First-principles data

With DFT (PBEsol), we obtain for La3In2 (space group Immm) a lattice constant a of 5.259 Å, a lattice constant b of 7.369 Å, a lattice constant c of 7.868 Å, a density of 7.040 g/cm³, a mean distance to the nearest neighbour of 3.078 Å and a mean distance from La to its 9 nearest neighbours of 3.425 Å.
Calculations on Y substituting for Ta (site 1 of 2) in 6R-TaSe2 (space group R3m) (1 in 8) with r²SCAN+rVV10 yield a lattice constant a of 3.542 Å, a lattice constant c of 37.81 Å, a mean distance from the doped site to its 6 nearest neighbours of 2.724 Å and a change in volume per atom of 3.685 %.
With DFT (PBEsol), we obtain for Ga-site Al (next to 9 Mn) in Mn6Ga5 (space group P63/mmc) (on 1 of 20 sublattice sites) a lattice constant a of 8.074 Å, a lattice constant c of 4.974 Å, a mean distance from the doped site to its 9 nearest neighbours of 2.587 Å and a change in volume per atom of 0.003 %.
With r2SCAN meta-GGA, we obtain for vanadium-site Fe (site 1 of 3) in TaV3Ga2C2 (space group P3m1) (16.7% Fe doping) a lattice constant a of 2.983 Å, a lattice constant c of 12.80 Å, a mean distance from the doped site to its 3 nearest neighbours of 1.999 Å and a change in volume per atom of -0.929 %.
With r2SCAN meta-GGA, we obtain for RhCoZnAl (space group F-43m) a lattice constant a of 5.826 Å, a density of 8.537 g/cm³, a mean distance to the nearest neighbour of 2.523 Å and a shortest distance between two atoms of 2.523 Å.
Calculations on Nb3CN2 (space group P-62m) with r2SCAN meta-GGA yield a lattice constant a of 5.173 Å, a lattice constant c of 2.860 Å, a density of 7.985 g/cm³, a mean distance to the nearest neighbour of 2.240 Å and a shortest distance between two atoms of 2.239 Å.
With r2SCAN meta-GGA, we obtain for C-site P in Sc5C (space group R-3m) (on 1 of 4 sublattice sites) a lattice constant a of 3.367 Å, a lattice constant c of 40.87 Å, a mean distance from the doped site to its 6 nearest neighbours of 2.471 Å and a change in volume per atom of 3.283 %.
Calculations on HfTe3 (space group P21/m) with r²SCAN+D3(BJ) yield a lattice constant a of 5.881 Å, a lattice constant b of 3.913 Å and a lattice constant c of 10.18 Å. Measurements on it find a = 5.88, b = 3.9, c = 10.063 Å (monoclinic ZrSe3-type, 295 K, powder XRD, on the paper's own axes).
Calculations on Si-site Cd in B27 TiSi (on 1 of 16 sublattice sites) with r2SCAN meta-GGA yield a lattice constant a of 6.555 Å, a lattice constant b of 3.658 Å, a lattice constant c of 5.024 Å, a mean distance from the doped site to its 9 nearest neighbours of 2.690 Å and a change in volume per atom of 2.159 %.
With r2SCAN meta-GGA, we obtain for Fe3Al2Si3 (space group P-1) a lattice constant a of 4.561 Å, a lattice constant b of 6.270 Å and a lattice constant c of 7.393 Å. In experiments on Fe3Al2Si3 (P-1), a = 4.651, b = 6.326, c = 7.499 Å (X-ray diffraction, on the paper's own axes).
Calculations on Sc3Te4 (space group P-1) with r2SCAN meta-GGA yield a lattice constant a of 4.135 Å, a lattice constant b of 7.242 Å and a lattice constant c of 7.934 Å.
Calculations on V2WRh (space group P4/mmm) with r2SCAN meta-GGA yield a lattice constant a of 3.043 Å, a lattice constant c of 6.056 Å, a density of 11.51 g/cm³, a mean distance to the nearest neighbour of 2.620 Å and a shortest distance between two atoms of 2.609 Å.